{"compound": "BaSr3O4", "space_group": "Pm-3m", "method": "DFT-PBEsol", "remark": "without LO-TO splitting", "maximum zone-center phonon frequency (no LO-TO splitting) [cm⁻¹]": 291}
{"compound": "LuMoO4I", "space_group": "C2/m", "method": "PET-MAD-S 1.6 (machine-learned potential)", "modulus of rigidity (Hill average) [GPa]": 22.24, "isotropic Young's modulus in the Voigt–Reuss–Hill (VRH) scheme [GPa]": 60.68, "Hill-averaged Poisson ratio": 0.364, "longitudinal sound speed in the polycrystalline material [km s⁻¹]": 4.222, "speed of sound (shear waves, polycrystal) [km s⁻¹]": 1.953, "Debye temperature from elastic constants [K]": 246.4}
{"compound": "Sr2GeSe4", "space_group": "Ama2", "system": "-0.75% biaxial strain in the (001) plane", "method": "DFT-r2SCAN", "ε(0)": 11}
{"compound": "CdAgRhH₆", "space_group": "F-43m, No. 216", "method": "DFT-PBEsol", "ΔE_f [eV per atom]": 0.0}
{"compound": "BaSr5Ni2O8", "space_group": "C2", "method": "DFT-HSE06", "mean nearest-neighbour (NN) distance of barium for a coordination number of 7 [Å]": 2.728, "mean nearest-neighbour (NN) distance of strontium for a coordination number of 7 [Å]": 2.650}
{"compound": "Ba₂PdAuP₂", "space_group": "P-6m2, No. 187", "method": "DFT-PBEsol", "ΔE_f [eV per atom]": -1.0}
{"compound": "MgPb₅ZnTe₇", "space_group": "R3m, No. 160", "method": "r²SCAN+rVV10", "directional harmonic mean hole mass ⟨1/m_h*⟩⁻¹ [mₑ]": 0.522}
{"compound": "Mg4SSe2Te", "space_group": "P-4m2", "method": "WC", "theoretical minimum direct band gap [eV]": 2.006}
{"compound": "wolframite-type MgWO4", "space_group": "P2/c", "method": "DFT (LDA)", "theoretical minimum direct band gap [eV]": 3.353, "experiment": "band gap = 4.06 eV (wolframite, direct, optical absorption)"}
{"compound": "Mg₃ZnO₄", "space_group": "C2/m, No. 12", "system": "+0.75% (100) biaxial strain", "method": "DFT-HSE06", "theoretical band-gap energy [eV]": 5.0}
{"compound": "Fe₆Ni₃SiGe₂", "space_group": "Imm2, No. 44", "method": "DFT-PBEsol", "theoretical band-gap energy [eV]": 0.0}
{"compound": "YAg₅", "space_group": "F-43m, No. 216", "method": "DFT-HSE06", "remark": "without LO-TO splitting", "maximum zone-center phonon frequency (no LO-TO splitting) [cm⁻¹]": 241}
{"compound": "Ta₃NbV₂C₆", "space_group": "P4mm, No. 99", "method": "DFT-PBEsol", "atomic volume [Å³ per atom]": 10}
{"compound": "BaSr₃Mg₂Sb₂As₂", "space_group": "Cm, No. 8", "method": "MS1", "remark": "doubtful", "average electron effective mass [mₑ]": 0.38}
{"compound": "SrMgZn₂H₇F", "space_group": "Amm2, No. 38", "method": "DFT-HSE06", "theoretical band-gap energy [eV]": 1.6}
{"compound": "NaSrAt₃", "space_group": "P6₃/mmc, No. 194", "system": "P = 3 GPa", "method": "r²SCAN+D3(BJ)-ATM", "theoretical band-gap energy [eV]": 2.0}
{"compound": "Fr₂Mn₂BrCl₅", "space_group": "Amm2, No. 38", "method": "DFT-PBEsol", "remark": "not the ground state", "ΔE_f [eV per atom]": -1.5}
{"compound": "YPd₂Al", "space_group": "P6₃/mmc, No. 194", "method": "DFT-r2SCAN", "unit cell dimension a [Å]": 4.344, "lattice constant c [Å]": 9.157, "crystallographic density D_x [g/cm^3]": 7.294, "mean nearest-neighbour distance [Å]": 2.696, "experiment": "a = 4.339, c = 9.105 Å (single crystal, single-crystal X-ray diffraction)"}
{"compound": "MgZn7S4O4", "space_group": "Cm", "method": "DFT-r2SCAN", "remark": "doubtful", "directional harmonic mean hole mass ⟨1/m_h*⟩⁻¹ [mₑ]": 0.570}
{"compound": "K2NaNbO8", "space_group": "I-42m", "method": "DFT-PBEsol", "atomic volume [Å³ per atom]": 14}
{"compound": "Cd₂HgS₃", "space_group": "P6₃mc, No. 186", "method": "DFT-PBEsol", "frequency of the lowest Γ-point optical mode (negative values denote imaginary frequencies) [cm⁻¹]": 19.69}
{"compound": "PbZn₃SSe₃", "space_group": "Pmm2, No. 25", "method": "DFT-PBEsol", "ΔE_f [eV per atom]": -0.5}
{"compound": "Pb₄CdS₃Se₂", "space_group": "I4mm, No. 107", "system": "+0.75% (110) biaxial strain", "method": "DFT-PBEsol", "strain energy per atom [meV/atom]": 1.292, "⟨σ_∥⟩ (tension positive) [GPa]": 1.049}
{"compound": "D022 MoNi₃", "method": "DFT-HSE06", "Debye temperature from elastic constants [K]": 474.9}
{"compound": "KYO₂", "space_group": "P6₃/mmc, No. 194", "method": "r²SCAN+D3(BJ)-ATM", "atomic volume [Å³ per atom]": 16}
{"compound": "Ba₂Ag₅BiSe₅S", "space_group": "Cm, No. 8", "method": "rev-vdW-DF2", "remark": "doubtful: it includes the strain energy of another functional's geometry", "mixing energy relative to Ba₂Ag₅BiS₆ and Ba₂Ag₅BiSe₆ in the C2/m structure [meV/atom]": 3.461}
{"compound": "Ga₃P₂As", "space_group": "P3m1, No. 156", "system": "+3% (0001) biaxial strain", "method": "DFT-PBEsol", "theoretical band-gap energy [eV]": 0.7}
{"compound": "LuB", "space_group": "P21/m", "method": "r²SCAN+D3(BJ)", "atomic volume [Å³ per atom]": 16}
{"compound": "LaCeIr2Ga6", "space_group": "Amm2", "system": "+2% biaxial strain in the (001) plane", "method": "DFT-PBEsol", "remark": "without LO-TO splitting", "maximum zone-center phonon frequency (no LO-TO splitting) [cm⁻¹]": 258}
{"compound": "PbSn₂Se₃", "space_group": "P-3m1, No. 164", "method": "DFT-PBEsol", "modulus of rigidity (Hill average) [GPa]": 31.59, "isotropic Young's modulus in the Voigt–Reuss–Hill (VRH) scheme [GPa]": 79.53, "second-order elastic constant C11 [GPa]": 95.43, "second-order elastic constant C12 [GPa]": 26.83, "second-order elastic constant C13 [GPa]": 42.62, "second-order elastic constant C33 [GPa]": 79.19}
{"compound": "CuHg₂InTe₄", "space_group": "Cm, No. 8", "method": "N12", "atomic volume [Å³ per atom]": 33}
{"compound": "Sr₂AuO₂Br", "space_group": "R-3m, No. 166", "method": "MACE-MPA-0 (machine-learned potential)", "remark": "without LO-TO splitting", "maximum zone-center phonon frequency (no LO-TO splitting) [cm⁻¹]": 475}